hexagonal Pd3CuCo12 (space group P-6m2)
functional: PET-OMat-S (machine-learned potential)
shear modulus (Hill average): 78.51 GPa
Young's modulus (Hill average): 204.9 GPa
elastic constant C11: 296.9 GPa
elastic constant C12: 134.7 GPa
elastic constant C13: 99.91 GPa
elastic constant C33: 315.5 GPa

Cd4HgSeTe4 (space group Cm), V substituting for Cd (site 4 of 4), 1 in 12
functional: r²SCAN
substitution energy: 0.73 eV

tetragonal ZnPt3Ba2Si4 (space group P-4m2), neutral Zn on the Pt site (Zn_Pt) (5-fold site), 30-atom cell
functional: HSE12s
density of states within about 0.4 eV of the Fermi level: 0.367 states/eV per atom

Pd2Se3, neutral Se on the Pd site (Se_Pd) in a sheet, 20-atom cell, Pd-rich
functional: r²SCAN
defect formation energy: 2.63 eV

stibnite (antimony(III) sulfide), Pd at the Sb position (Pd_Sb) (3-fold site), 1 in 16
functional: HSE
computed widest gap near the Fermi level: 1.272 eV
computed gap between filled and empty levels: 0.000 eV
measured: undoped Sb2S3 (orthorhombic stibnite, Pnma): band gap = 1.7 eV (single crystal, optical absorption)

KAgSe (space group P4/nmm), Au substituting for Ag, 1 in 8
functional: SOGGA
remark: doubtful
substitution energy: 0.52 eV

Ti4In3, (0001) film, about 12 Å thick ({0001} on the underlying hexagonal axes), with Ga for the outermost In
functional: GGA-PBEsol
work function: 4.12 eV

GaAl6P7 (space group R3), neutral Al vacancy (site 2 of 2), 28-atom cell
functional: r²SCAN
net spin moment of the cell: 3.001 μB
largest spin moment on one atom: 0.296 μB